DFT results

tetragonal YNbO4 in I41/a; PBEsol; volume: 12.1 Å³/atom [observed: YNbO4 (C2/c): volume 12.36 Å³/atom (diffraction)]
Bi1 In1 O3 in Pnma; rev-vdW-DF2; volume: 13.9 Å³/atom [observed: volume 13.99 Å³/atom (diffraction)]
ordered Sn0.25Si0.75 in P3m1, biaxially strained by -0.75% in the (0001) plane; PET-OMAD-S (machine-learned potential); volume: 23.0 Å³/atom
CsBaBr3 in R-3c; B3LYP; volume: 49.7 Å³/atom
LaHg3Al in I4mm, -1% biaxial strain in the (001) plane; PBEsol; volume: 23.2 Å³/atom
LaZrPd2 in P4/mmm; PBEsol; volume: 20.8 Å³/atom
L21 VNi2Ga; HSE12s; volume: 11.7 Å³/atom [observed: volume 12.23 Å³/atom (diffraction)]
Ge1 Ni4 Y1 in Cmmm; r2SCAN; volume: 13.7 Å³/atom
Ag1 In1 Te4 Zn2 in I-42m; r2SCAN; volume: 31.2 Å³/atom
ZrPdNiSn in F-43m; r2SCAN; volume: 16.7 Å³/atom
As2 Be1 Cs4 in R-3m; r²SCAN+D3(BJ)-ATM; volume: 42.6 Å³/atom
Al1 Ca1 Sr2 in P4/mmm; r2SCAN; volume: 39.9 Å³/atom